Ba3Cu2In2O5Se2 (I4/mmm): calculated and measured properties

Band gap. In the lab it is 1.32 eV (powder, diffuse reflectance). Calculations give 0.26 eV with r2SCAN meta-GGA and 0.98 eV with HSE06 hybrid DFT.